DFT results

HSE06 gives BeNa2GeCl6 (R3) a mean atomic volume of 26 Å^3/atom.

MACE-MPA-0 (machine-learned potential) gives SnCd2GeP2As2 (C2) a mean atomic volume of 26 Å^3/atom.

PBEsol predicts that iron(II) niobate (C2/m) has a mean atomic volume of 12 Å^3/atom. In the lab, FeNb2O6 (Pbcn) shows a volume of 11.43 Å³/atom (diffraction).

r²SCAN predicts that Cu5ZrSc4 (P4/mmm) has a mean atomic volume of 17 Å^3/atom.

r2SCAN+SOC gives InPdPtY (F-43m) a mean atomic volume of 19 Å^3/atom.

SevenNet-0 (machine-learned potential) gives Zn3CaPS2Cl (Immm) a mean atomic volume of 20 Å^3/atom.

r²SCAN predicts that MgHf3N (Cmcm) has a mean atomic volume of 18 Å^3/atom.

OFR2 gives PtIr2 (P-3m1) a mean atomic volume of 14 Å^3/atom.

PET-OMat-S (machine-learned potential) predicts that Pt3Ni3Pd2Fe2 (P1) has a mean atomic volume of 14 Å^3/atom.

r²SCAN gives InAuLu (P-62m) a mean atomic volume of 22 Å^3/atom.

PBEsol+SOC predicts that Li4UO5 (I4/m) has a mean atomic volume of 10 Å^3/atom.

PBEsol gives BiSnCuTe3 (P21/m) a mean atomic volume of 29 Å^3/atom.